Simulation summary

| compound | symmetry | system | theory | remark | result |
|---|---|---|---|---|---|
| TlScSiS4 | P2_1 | - | r2SCAN | - | E_form -1.2 eV/atom |
| Re2P | Pnma | (101) surface plane | r2SCAN | - | surface energy σ 2.1 J/m^2 |
| AcNi2As2 | Imm2 | (100) surface plane, no spin | r2SCAN | - | vacuum work function 2.1 eV |
| Mg5PtV12O36 | C2/m | (201) surface plane | r2SCAN | may be polar | surface energy σ 0.8 J/m^2 |
| Na2RuNbO6 | Imma | - | r2SCAN | - | K_0 120 GPa |
| InAlN2 | Pmc2_1 | - | r2SCAN+rVV10 | - | density 5.55 g/cm^3; energy relative to competing phases 36 meV/atom; crystal binding energy relative to isolated atoms 4.87 eV/atom |
| PdAlO4 | I4_1md | (100) surface plane | r2SCAN | - | vacuum work function 7.3 eV |
| KLuO2 | R-3m | - | an estimate of Ce³⁺'s light (PBEsol ΔSCF and a learned potential's force constants, scaled to measurement) | - | estimated Ce³⁺ 5d–4f photoluminescence (PL) energy 2.19 eV |
| Tl2Mg3Te4 | P-3m1 | - | HSE06 | - | calculated electronic band gap 0.0 eV |
| Mg8PtCd7Sn16P32 | P-4 | - | HSEsol | - | magnetic moment 0.0 μB per atom |
| Y8(CN2)3N6 | P2_1/m | - | HSE06 | - | density 4.47 g/cm^3; energy relative to competing phases 48 meV/atom |
| CsBa2La4Al3Ti2Ta2O22 | P2_1/c | - | r2SCAN | - | average surface energy γ_avg of the Wulff particle 0.60 J/m^2; area fraction of the dominant facet family in the Wulff shape 69 %; Wulff shape flatness 3.87; degree of elongation of the equilibrium particle shape 1; equilibrium morphology sphericity 0.67; formation energy of a 5-nanometer particle -3.351 eV/atom |